DFT results

Crystal; Symmetry; System; measured; Functional; Remark; Result
Co3Si; P6_3/mmc, No. 194; -; -; r²SCAN; -; net magnetization 0.99 Bohr magnetons per atom
As3La3Mn4O4; P4/mmm, No. 123; -; -; r²SCAN+rVV10; -; epitaxial strain on Fe(001) (best simple symmetry-preserving lattice match) 2.3 %
AsCsFe2Se; I4mm, No. 107; -; -; r²SCAN; -; "largest atomic magnetic moment 3.02 μ_B; magnetisation μ_0M 0.00 T; energy gain of the FM state over the most stable alternative spin configuration -283 meV per magnetic atom"
NiAs-type manganese arsenide; -; -; ordered moment = 3.5 μB (NiAs type, powder, for Mn, 130 K, magnetic form factor extrapolated to zero scattering vector, neutron diffraction), saturation magnetisation = 0.842 T (hexagonal); r²SCAN; -; "largest atomic magnetic moment 3.73 μ_B; magnetisation μ_0M 1.23 T; absolute DOS spin polarization at E_F 7 %; energy gain of the FM state over the most stable alternative spin configuration 75 meV per magnetic atom"
AlMnNi; I4mm, No. 107; -; -; r²SCAN; -; V/N 12.9 A^3/atom
HSeY; P4/nmm, No. 129; -; -; r²SCAN; -; "density ρ 5.53 g/cm³; E_hull (compound itself excluded from the hull) 105 meV atom⁻¹; E_coh per atom 4.55 eV atom⁻¹"
Zn2NiCo2Se5; P-4m2; -; -; r²SCAN; -; "largest atomic magnetic moment 2.29 μ_B; magnetisation μ_0M 0.00 T; absolute DOS spin polarization at E_F 0.0 %; energy gain of the FM state over the most stable alternative spin configuration -125 meV per magnetic atom"
Ba2O4Tc; I4/mmm, No. 139; -; -; r²SCAN; -; "largest atomic magnetic moment 1.54 μ_B; magnetisation μ_0M 0.00 T; energy gain of the FM state over the most stable alternative spin configuration -271 meV per magnetic atom"
Cl7K3Mn2; I4/mmm, No. 139; -; -; r²SCAN+U; -; formation enthalpy -1.95 eV atom⁻¹
B20-type manganese monogermanide; -; -; -; r²SCAN; -; V/N 14.3 A^3/atom
B2 nickel monoaluminide; -; -; volume = 11.96 Å³/atom (diffraction); r²SCAN; -; V/N 11.7 A^3/atom
MnNiZn; P4mm, No. 99; -; -; r²SCAN; -; "largest atomic magnetic moment 3.70 μ_B; magnetisation μ_0M 1.34 T; absolute DOS spin polarization at E_F 7 %; energy gain of the FM state over the most stable alternative spin configuration 18 meV per magnetic atom"
beryllium aluminate; Fd-3m, No. 227; -; BeAl2O4 (Pnma): formation enthalpy = -2301 kJ/mol (298 K, Kubaschewski's thermochemical tables); r²SCAN; -; formation enthalpy -3.18 eV atom⁻¹
barium aluminate; P6_322, No. 182; -; BaAl2O4 (P63): density = 3.99 g/cm³; r²SCAN; -; "density ρ 4.07 g/cm³; E_hull (compound itself excluded from the hull) -20 meV atom⁻¹; E_coh per atom 6.26 eV atom⁻¹"
ordered Cs0.5Li0.5Cl; P4/nmm, No. 129; -; -; r²SCAN; -; formation enthalpy -2.17 eV atom⁻¹
ZrCuSiAs-type AsLaMnO; -; double counting: following, kelvin: 600; -; PBEsol+DMFT at 600 K; -; DMFT magnetic-ion character of the band-edge states (lesser of the two edge values, 0 if there is no gap or a broad band defines it) 20 %
calcium nitride bromide; R-3m, No. 166; -; -; r²SCAN; -; V/N 20.3 A^3/atom
Hf2IrOsP2; P-62m, No. 189; no spin; -; r²SCAN; -; V/N 15.1 A^3/atom
MnCo5BeSi; P4/mmm; -; -; r²SCAN; -; formation enthalpy -0.25 eV atom⁻¹
CsCl-type BeCo; -; -; -; r²SCAN; -; formation enthalpy -0.17 eV atom⁻¹
HfRe; Pm-3m; -; -; r²SCAN; -; net magnetization 0.00 Bohr magnetons per atom
Ni2MnAl; Fm-3m; -; -; r²SCAN; -; V/N 12.0 A^3/atom
Li2O3Th; C2/c, No. 15; -; -; r²SCAN; -; net magnetization 0.00 Bohr magnetons per atom
MnV; Pm-3m, No. 221; -; -; PBEsol; -; computed energy gap 0.00 eV
BeCoMnRh3; P4/nmm, No. 129; -; -; r²SCAN; -; net magnetization 0.09 Bohr magnetons per atom
BeFe2Ti; Fm-3m, No. 225; -; -; r²SCAN; -; lattice mismatch strain with GaAs(111) for the best simple match that retains symmetry 0.8 %
CaCoN; P42/mmc; -; -; r²SCAN; -; "density ρ 4.20 g/cm³; E_hull (compound itself excluded from the hull) -21 meV atom⁻¹; E_coh per atom 4.58 eV atom⁻¹"
B20 manganese monosilicide; P2_13, No. 198; -; -; r²SCAN; -; "misfit strain for the best symmetry-preserving match to Si(111) 3.5 %; minimum matching area on Si(111) within 2% lattice mismatch 231 Å²; epitaxial strain on Si(111) (best simple symmetry-preserving lattice match) 3.5 %; strain ε at the optimal simple lattice match with Si(111) 3.5 %"
T′-lanthanum cuprate; I4/mmm, No. 139; -; -; r²SCAN; -; "misfit strain for the best symmetry-preserving match to Fe(001) 1.6 %; minimum matching area on Fe(001) within 2% lattice mismatch 16 Å²; epitaxial strain on Fe(001) (best simple symmetry-preserving lattice match) 1.6 %; strain ε at the optimal simple lattice match with Fe(001) 1.6 %"
BrCo8La; P-3, No. 147; -; -; r²SCAN; the magnetic order is undecided; net magnetization 1.35 Bohr magnetons per atom
KFeS2; I-4m2; -; KFeS2 (phase not stated): ordered moment = 2.43 μB (single crystal, for Fe, 4.2 K, neutron diffraction); r²SCAN; -; "largest atomic magnetic moment 3.43 μ_B; magnetisation μ_0M 0.00 T; energy gain of the FM state over the most stable alternative spin configuration -456.9 meV per magnetic atom"
CoKO2; P4/nmm, No. 129; -; -; r²SCAN; -; "largest atomic magnetic moment 2.59 μ_B; magnetisation μ_0M 0.00 T"